Simulation summary

- TiNbCN in No. 156: DFT-PBEsol V/N 10.5 Å³ per atom
- CdZn2SSe2 in I-4m2: PBE+D4 V/N 23.6 Å³ per atom
- antifluorite Li2Se in No. 225, +1% equibiaxial strain in (111): MS2 V/N 18.0 Å³ per atom [experiment: unstrained Li2Se (Fm-3m): volume = 18.05 Å³/atom (diffraction)]
- NbSiAs in No. 129, -2.4% equibiaxial strain in (001): DFT-PBE V/N 15.8 Å³ per atom [experiment: unstrained NbSiAs (P4/nmm): volume = 16.04 Å³/atom (diffraction)]
- zinc-blende HgSe: Stillinger-Weber (force field) V/N 28.1 Å³ per atom [experiment: volume = 28.07 Å³/atom (diffraction)]
- CdO in Fm-3m, at 8 GPa: PET-OMAD-S (machine-learned potential) V/N 12.3 Å³ per atom [experiment: CdO (Fm-3m) at ambient pressure: volume = 12.94 Å³/atom (diffraction)]
- Li3As in No. 194: PET-OMat-S (machine-learned potential) V/N 16.1 Å³ per atom [experiment: volume = 16.27 Å³/atom (diffraction)]
- WCo2Ag in No. 123: DFT-r2SCAN V/N 13.0 Å³ per atom
- famatinite-type In0.25Ga0.75N: DFT-r2SCAN V/N 12.4 Å³ per atom
- ScAlRh2 in No. 123: PET-OMAD-S (machine-learned potential) V/N 14.5 Å³ per atom
- AlB2-type VB2 in P6/mmm: DFT-PBEsol V/N 7.7 Å³ per atom [experiment: volume = 7.82 Å³/atom (diffraction)]
- NaCl: PET-OMat-S (machine-learned potential) V/N 23.1 Å³ per atom [experiment: volume = 22.42 Å³/atom (295 K, diffraction)]
- NbW in No. 129, 4:4 superlattice: CHGNet 0.3.0 (machine-learned potential) V/N 17.2 Å³ per atom
- 2H-ZnS, -3% equibiaxial strain in (0001): DFT-r2SCAN V/N 18.8 Å³ per atom [experiment: unstrained ZnS (P63mc): volume = 19.81 Å³/atom (diffraction)]
- fluorite-type NiSi2, -0.75% [001] uniaxial strain: DFT-PBE V/N 13.4 Å³ per atom [experiment: unstrained NiSi2 (Fm-3m): volume = 13.17 Å³/atom (diffraction)]
- AlB2N3 in No. 119, +1% equibiaxial strain in (100): DFT (LDA) V/N 7.3 Å³ per atom
- LuAuGe in No. 186: MACE-MPA-0 (machine-learned potential) V/N 20.2 Å³ per atom [experiment: volume = 19.68 Å³/atom (diffraction)]
- GeSSe in P3m1, -0.5% uniaxial strain along [0001]: PET-OMat-S+D3(BJ) (machine-learned potential) V/N 21.2 Å³ per atom
- GaAs, +1.2% equibiaxial strain in (001): Tersoff (force field) V/N 22.9 Å³ per atom [experiment: unstrained GaAs (F-43m): volume = 22.59 Å³/atom (diffraction)]
- TlLi2Sb in No. 225: r2SCAN+D3(BJ) V/N 21.1 Å³ per atom
- diamond (C), +1% equibiaxial strain in (001): Tersoff (force field) V/N 5.8 Å³ per atom [experiment: unstrained C (Fd-3m): volume = 5.67 Å³/atom (diffraction)]
- antifluorite K2Se in No. 225: PET-OMAD-S+D3(BJ) (machine-learned potential) V/N 34.5 Å³ per atom [experiment: volume = 37.69 Å³/atom (diffraction)]
- AuGaO2 in No. 194: rev-vdW-DF2 V/N 12.4 Å³ per atom
- LiBeSb in No. 129: DFT (LDA) V/N 16.9 Å³ per atom [experiment: LiBeSb (P63mc): volume = 16.78 Å³/atom (diffraction)]
- iron pyrite (FeS2), at p = 20 GPa: PET-OMAD-S (machine-learned potential) V/N 11.4 Å³ per atom [experiment: FeS2 (Pa-3) at ambient pressure: volume = 13.25 Å³/atom (diffraction)]
- ZnSe: AM05 V/N 22.4 Å³ per atom [experiment: volume = 22.55 Å³/atom (diffraction)]
- calcite-type NaNO3: revPBE V/N 14.0 Å³ per atom [experiment: volume = 12.48 Å³/atom (293 K, diffraction)]
- GaSb: DFT (LDA) V/N 27.6 Å³ per atom
- A15 Mo3Ir: DFT-PBEsol V/N 15.1 Å³ per atom
- NbO in No. 221, at p = 1.5 GPa: PET-OMAD-S (machine-learned potential) V/N 12.2 Å³ per atom [experiment: NbO (Pm-3m) at ambient pressure: volume = 12.44 Å³/atom (diffraction)]
- ordered ZnSe0.25S0.75 in No. 215: DFT-PBE V/N 20.9 Å³ per atom
- hexagonal close-packed Y, +0.75% equibiaxial strain in (11-20): MEAM (force field) V/N 33.5 Å³ per atom [experiment: unstrained Y (P63/mmc): volume = 33.18 Å³/atom (diffraction)]